Calculated properties

Sc2Cr3Si4 [Pnma], no spin
functional: r2SCAN
volume: 13.9 Å³ per atom

Hf2SnGeTe6 [Cm]
functional: r²SCAN+rVV10
volume: 31.4 Å³ per atom

ordered WSe1.5S0.5 [P-6m2, no. 187]
functional: optB86b-vdW
volume: 20.8 Å³ per atom

ordered InSe0.5S0.5 [Pmma, no. 51]
functional: r²SCAN+rVV10
volume: 24.0 Å³ per atom

CdSbO2Br [P21/m]
functional: r²SCAN+rVV10
volume: 18.9 Å³ per atom

BaNi2Al9 [P6/mmm]
functional: r2SCAN
volume: 17.8 Å³ per atom

zinc diarsenide [Pna21, no. 33]
functional: r2SCAN
volume: 23.3 Å³ per atom
experiment: ZnAs2 (P21/c): volume 23.29 Å³/atom (diffraction)

silver niobate [R-3, no. 148]
functional: r²SCAN+rVV10
volume: 13.3 Å³ per atom
experiment: AgNbO3 (Pbcm): volume 12.15 Å³/atom (292 K, diffraction)